DFT results

- ordered SnS1.25Se0.75 in Cm, Cm configuration, 54% heteroatomic pairs: PBE+D3(BJ) atomic volume 23.7 Å³/atom
- ZrTaPdZn in P4mm: PW91+SOC average DOS within approximately ±0.2 eV of the Fermi level 1.008 states/eV per atom, average Fermi velocity 3.208 10⁵ m/s
- Zr3Co6Ga2 in Im-3m: GGA-PBE maximum atom-resolved spin moment 0.000 Bohr magnetons
- zincblende indium monophosphide, biaxially strained by -3% in the (001) plane: PBE+D3(BJ) atomic volume 25.0 Å³/atom [expt.: unstrained InP (F-43m): volume = 25.27 Å³/atom (diffraction)]
- Sn2Si4C3Ge3 in P3m1: optB88-vdW atomic volume 17.4 Å³/atom
- 2H-copper indium oxide in P63/mmc, biaxially strained by +2.4% in the (0001) plane: HSE computed lowest direct band-gap energy E_dir 2.324 eV
- Fe4Co in Fmmm, under uniaxial strain of -1.5% in the [100] direction: GGA-PBEsol degree of spin polarisation around E_F 8.38 %, maximum atom-resolved spin moment 2.366 Bohr magnetons, energy difference ΔE with respect to the unstrained lattice 1.589 meV/atom, uniaxial stress (+ tensile, − compressive) -2.750 GPa
- SiC2 in P-3m1, +0.5% biaxial strain in the (0001) plane: PET-OMAD-S (machine-learned potential) atomic volume 9.1 Å³/atom
- bismuth tellurium chloride (BiTeCl) in P63mc: HSE computed energy band gap 1.68 eV [expt.: band gap = 0.7 eV (polar hexagonal layered, optical spectroscopy)]
- tausonite (strontium titanium trioxide): LDA (VWN) (remark: doubtful) orientationally averaged effective hole mass (harmonic average) 1.090 m0
- ordered Zr0.5Ti0.5O2 in Pmn21, +4.5% shear, axes [100] and [010]: HSE06+D3(BJ) computed lowest direct band-gap energy E_dir 5.050 eV [expt.: unstrained Zr0.5Ti0.5O2 (alloy, Pbcn): band gap = 3.65 eV (diffuse reflectance at room temperature)]
- Nb4CN2 in I4/mmm: SevenNet-0 (machine-learned potential) (remark: without LO-TO splitting) highest phonon wavenumber at q = 0 (without LO–TO splitting) 567 cm-1
- stannous selenide (SnSe) in P4/nmm: SCAN (remark: doubtful: the gap is so narrow that the bands may be crossed or inverted) computed energy band gap 0.11 eV [expt.: SnSe (Pnma): band gap = 0.9 eV (indirect)]
- carbon (C) in R-3m, biaxially strained by +1.2% in the (0001) plane: rev-vdW-DF2 out-of-plane strain ε_⊥ for the (0001) orientation 0.323 %
- Al3Sn in P63/mmc: DFT-LDA average DOS within approximately ±0.2 eV of the Fermi level 0.507 states/eV per atom
- ordered Mg0.5Zn0.5O in P3m1, under uniaxial strain of +2.4% in the [0001] direction: GW (G₀W₀@PBE) computed lowest direct band-gap energy E_dir 3.329 eV [expt.: Mg0.5Zn0.5O (alloy, P63mc): band gap = 4.5 eV (film)]
- In2SSe2 in P-3m1, biaxially strained by -2% in the (0001) plane: PBE+D3(BJ) energy difference ΔE with respect to the unstrained lattice 6.962 meV/atom, direction-averaged in-plane stress σ_ip (positive for tension) -2.314 GPa
- NaLiSe in F-43m, -2.25% biaxial strain in the (001) plane, other dimensions held: GGA-PBE minimum optical phonon frequency ω_min at the Γ point (imaginary modes negative) 202.5 cm-1, relative permittivity ε_r (electronic contribution, averaged over directions) 4.072
- ordered Sn0.5Ge0.5Pb3 in P-42m: PET-OMat-S (machine-learned potential) atomic volume 39.9 Å³/atom
- In3BP4 in Pm: GGA-PBE mean radius of the first coordination shell around the phosphorus site 2.384 Å
- SnGe2Sb2Te6 in R3m: r²SCAN+rVV10 unit-cell edge length a 4.256 Å, unit-cell parameter c 64.53 Å, volumetric mass density 6.266 g/cm³, average distance from each atom to its closest neighbor 2.942 Å
- ordered Ga1.5Al0.5O3 in Cm, under uniaxial strain of +3.6% in the [100] direction: CHGNet 0.3.0 (machine-learned potential) energy difference ΔE with respect to the unstrained lattice 4.896 meV/atom, uniaxial stress (+ tensile, − compressive) 4.141 GPa
- AlVO3 in Pm-3m: GGA-PBEsol average DOS within approximately ±0.2 eV of the Fermi level 0.554 states/eV per atom, degree of spin polarisation around E_F 100 %, Voigt–Reuss–Hill shear modulus 112.8 GPa, Young's modulus (Voigt–Reuss–Hill average) 286.6 GPa, elastic modulus C11 407.4 GPa, elastic modulus C12 108.5 GPa
- ScPb2NbO6 in Pmm2, biaxially strained by -1.5% in the (010) plane: GGA-PBE unit-cell edge length a 3.946 Å, lattice parameter b 8.170 Å, unit-cell parameter c 4.418 Å, volumetric mass density 7.559 g/cm³, average distance from each atom to its closest neighbor 2.038 Å, distance from scandium to the closest atom in its first coordination shell 1.987 Å
- CuCoSeTe, isolated sheet: PET-OMat-S (machine-learned potential) ΔH_f -0.03 eV per atom
- Ti7Nb2 in P-6m2, under uniaxial strain of -1.6% in the [0001] direction: GGA-PBE average DOS within approximately ±0.2 eV of the Fermi level 1.303 states/eV per atom, energy difference ΔE with respect to the unstrained lattice 3.356 meV/atom, uniaxial stress (+ tensile, − compressive) -3.364 GPa
- ordered ZnSn0.5Si0.5O3 in P21/c: rigid-ion Morse (force field) minimum optical phonon frequency ω_min at the Γ point (imaginary modes negative) 68.42 cm-1
- ordered CuIn0.5Ga0.5O2 in P-3m1, keeping the Cu2InAlO4 lattice: GW (G₀W₀@PBE) computed lowest direct band-gap energy E_dir 2.203 eV
- ferroelectric lithium metaniobate in R3c, starting from the monoclinic Cc structure: r²SCAN atomic volume 10.6 Å³/atom [expt.: volume = 10.62 Å³/atom (293 K, diffraction)]
- MnFe2Ni9 in Cmmm, +0.8% biaxial strain in the (001) plane: GGA-PBEsol average DOS within approximately ±0.4 eV of the Fermi level 0.829 states/eV per atom, degree of spin polarisation around E_F -34.96 %, maximum atom-resolved spin moment 3.243 Bohr magnetons, energy difference ΔE with respect to the unstrained lattice 1.104 meV/atom, direction-averaged in-plane stress σ_ip (positive for tension) 2.114 GPa
- Ba2SrTi3O9 in P3m1, +2% strain along [1-100], no Poisson relaxation: GGA-PBE computed lowest direct band-gap energy E_dir 2.635 eV
- CoNi3Ge2Si2 in Pm, -1.5% biaxial strain in the (001) plane: GGA-PBE atomic volume 12.6 Å³/atom